r2SCAN meta-GGA run on AgAlGeTe4 (#82) finished: shear modulus of elasticity = 17 GPa, Young's modulus = 43 GPa
r2SCAN meta-GGA run on CaGeO3 wollastonite (P-1) finished: shear modulus of elasticity = 41 GPa, Young's modulus = 107 GPa; vs experimental value: CaGeO3 (perovskite, Pnma): shear modulus 109 GPa (isotropic aggregate value)
r²SCAN+rVV10 run on SrIn2O4 (Pnma) finished: shear modulus of elasticity = 73 GPa, Young's modulus = 190 GPa
r2SCAN meta-GGA run on MnFeP2 (#26) finished: shear modulus of elasticity = 128 GPa, Young's modulus = 298 GPa
r2SCAN meta-GGA run on V25O32 (C2) finished: shear modulus of elasticity = 76 GPa, Young's modulus = 199 GPa
r2SCAN meta-GGA run on A15 V3As finished: shear modulus of elasticity = 117 GPa, Young's modulus = 297 GPa
r2SCAN meta-GGA run on Mn2NiPtSb2 (#160) finished: shear modulus of elasticity = 43 GPa, Young's modulus = 115 GPa
r2SCAN meta-GGA run on CaMg2(PO4)2 (P-3) finished: shear modulus of elasticity = 33 GPa, Young's modulus = 87 GPa
r²SCAN+U run on MgZnFe4O8 (#160) finished: shear modulus of elasticity = 79 GPa, Young's modulus = 207 GPa
r2SCAN meta-GGA run on corundum-type In2O3 (R-3c) finished: shear modulus of elasticity = 68 GPa, Young's modulus = 182 GPa; vs experimental value: In2O3 (phase not stated): Young's modulus 160.03 GPa (film, 298 K, crystallised by plasma bombardment at -800 V bias, on glass, 30 nm indentation depth, nanoindentation)
r²SCAN+U run on KAgNi2F6 (#123) finished: shear modulus of elasticity = 41 GPa, Young's modulus = 107 GPa
r²SCAN+U run on chromium(III) tantalate (#109) finished: shear modulus of elasticity = 115 GPa, Young's modulus = 296 GPa; vs experimental value: CrTaO4 (alloy, P42/mnm): shear modulus 107 GPa, Young's modulus 268 GPa
r2SCAN meta-GGA run on cubic perovskite KUO3 finished: shear modulus of elasticity = 72 GPa, Young's modulus = 185 GPa
r2SCAN meta-GGA run on SrSn3 (#139) finished: shear modulus of elasticity = 24 GPa, Young's modulus = 61 GPa
r2SCAN meta-GGA run on SrMnO3 (Pm-3m) finished: shear modulus of elasticity = 127 GPa, Young's modulus = 313 GPa
r²SCAN+rVV10 run on InTe (Fm-3m), no spin finished: shear modulus of elasticity = 15.6 GPa, Young's modulus = 42.3 GPa
r2SCAN meta-GGA run on YZr4N4 (#87) finished: shear modulus of elasticity = 126 GPa, Young's modulus = 313 GPa
r2SCAN meta-GGA run on BaFe2H6 (#191) finished: shear modulus of elasticity = 41 GPa, Young's modulus = 101 GPa
r²SCAN+rVV10 run on Hg3TeS2 (#9) finished: shear modulus of elasticity = 13 GPa, Young's modulus = 36 GPa
r2SCAN meta-GGA run on La3PdIn (#221) finished: shear modulus of elasticity = 11 GPa, Young's modulus = 31 GPa
r2SCAN meta-GGA run on RbInTe2 (#140) finished: shear modulus of elasticity = 11 GPa, Young's modulus = 27 GPa
r2SCAN meta-GGA run on Nb2OsB2 (#128) finished: shear modulus of elasticity = 168 GPa, Young's modulus = 425 GPa
r2SCAN meta-GGA run on common salt finished: shear modulus of elasticity = 17 GPa, Young's modulus = 42 GPa; vs experimental value: shear modulus 14.9 GPa, Young's modulus 38 GPa (polycrystal, 298 K)
r²SCAN+rVV10 run on CaSnF6 (#225) finished: shear modulus of elasticity = 25 GPa, Young's modulus = 67 GPa
r2SCAN meta-GGA run on D022 TaGa3 finished: shear modulus of elasticity = 94 GPa, Young's modulus = 231 GPa
r²SCAN+rVV10 run on Ag2HgSnTe2S2 (#5) finished: shear modulus of elasticity = 13 GPa, Young's modulus = 35 GPa
r2SCAN meta-GGA run on Ta4Nb2C5 (#12) finished: shear modulus of elasticity = 179 GPa, Young's modulus = 440 GPa
r2SCAN meta-GGA run on sodium carbodiimide (#12) finished: shear modulus of elasticity = 24 GPa, Young's modulus = 62 GPa
r2SCAN meta-GGA run on Nb3Zn3N (#227) finished: shear modulus of elasticity = 110 GPa, Young's modulus = 275 GPa
r2SCAN meta-GGA run on Zr5Mn (Cmmm) finished: shear modulus of elasticity = 47 GPa, Young's modulus = 122 GPa
r²SCAN+U run on CsFeF3 (#15) finished: shear modulus of elasticity = 22 GPa, Young's modulus = 59 GPa
r2SCAN meta-GGA run on CaNi2Ga3 (#63) finished: shear modulus of elasticity = 46 GPa, Young's modulus = 119 GPa